Simulation summary

Mn2Ir6B (space group Fm-3m) by r²SCAN → energy of formation -0.26 eV/atom
bismuth antimonide (space group Pmma, no. 51) by r2SCAN+rVV10 → energy of formation 0.01 eV/atom
europium digermanide (space group Cmmm, no. 65) by r²SCAN → energy of formation -0.56 eV/atom
Li3CeTh2Te6 (space group C2/m) by r2SCAN+rVV10 → energy of formation -1.33 eV/atom
PtCuAl (space group Fdd2) by r²SCAN → energy of formation -0.67 eV/atom
CaLa2P2 (calcium lanthanum phosphide) (space group P4/mbm, no. 127) by r2SCAN+rVV10 → energy of formation -1.44 eV/atom
Na3Tl2CaO6 (space group C2/m) by r²SCAN → energy of formation -1.49 eV/atom
Ti2Ni3Si (titanium nickel silicide) (space group P6_3/mmc, no. 194) by r²SCAN → energy of formation -0.64 eV/atom
ScMgNiZn (space group F-43m) by r²SCAN → energy of formation -0.28 eV/atom
Co-Ni-Pd compound Co2NiPd6 (space group C2/m, no. 12) by r²SCAN → energy of formation -0.01 eV/atom
Y4Pt3Si (space group Pmm2) by r²SCAN → energy of formation -1.22 eV/atom
CaLaRh2N2 (calcium lanthanum rhodium nitride) (space group P-4m2, no. 115) by r²SCAN → energy of formation -0.88 eV/atom
LiIn2PuI6 (lithium indium plutonium iodide) (space group R3, no. 146) by r2SCAN+U → energy of formation -1.06 eV/atom
Ca2Pd4AuSb3 (calcium palladium gold antimonide) (space group P-4m2, no. 115) by r²SCAN → energy of formation -0.72 eV/atom
Sc2InSe (space group P63/mmc) by r²SCAN → energy of formation -1.13 eV/atom
La-Sc-Zn-Al compound LaScZnAl (space group F-43m, no. 216) by r²SCAN → energy of formation -0.34 eV/atom
Ta-V-Ru compound Ta5VRu6 (space group Immm, no. 71) by r²SCAN → energy of formation -0.39 eV/atom
CsTaTeO6 (space group P312, no. 149) by r²SCAN → energy of formation -2.06 eV/atom
Zr2RhIr3Si4 (zirconium rhodium iridium silicide) (space group P-4m2, no. 115) by r²SCAN → energy of formation -1.01 eV/atom
germanium(II) selenide (space group Imm2, no. 44) by r2SCAN+rVV10 → energy of formation -0.14 eV/atom; vs measured: GeSe (Pnma): formation enthalpy -50.3 kJ/mol (298.15 K)
Hf6MnP2 (hafnium manganese phosphide) (space group P-62m, no. 189) by r²SCAN → energy of formation -0.70 eV/atom
Ba-Cu-Zn compound Ba2CuZn7 (space group P-4m2, no. 115) by r²SCAN → energy of formation -0.16 eV/atom
Au-Sn compound AuSn2 (space group Pnnm, no. 58) by r²SCAN → energy of formation -0.10 eV/atom; vs measured: AuSn2 (Pbca): formation enthalpy -42.61 kJ/mol (solution calorimetry)
SrMgAgGe2 (strontium magnesium silver germanide) (space group I-4m2, no. 119) by r²SCAN → energy of formation -0.48 eV/atom
Sr-Pt-Bi compound Sr3PtBi2 (space group Pnma, no. 62) by r2SCAN+rVV10 → energy of formation -1.02 eV/atom
UHfTe4 (uranium hafnium telluride) (space group P2/m, no. 10) by r2SCAN+rVV10 → energy of formation -0.93 eV/atom
FrCeAgTe3 (francium cerium silver telluride) (space group P2_1/m, no. 11) by r2SCAN+rVV10 → energy of formation -1.11 eV/atom
Fe-Rh-Pd compound Fe2RhPd (space group P4/mmm, no. 123) by r²SCAN → energy of formation -0.13 eV/atom
Hf-Zr-Au compound Hf3ZrAu2 (space group P4mm, no. 99) by r²SCAN → energy of formation -0.46 eV/atom
Ti-W-Ir compound Ti3WIr2 (space group P4/mmm, no. 123) by r²SCAN → energy of formation -0.68 eV/atom
Ca-Ag-Zn compound CaAgZn10 (space group Pmmm, no. 47) by r²SCAN → energy of formation -0.09 eV/atom
Ra2YReO6 (space group Fm-3m) by r²SCAN → energy of formation -2.85 eV/atom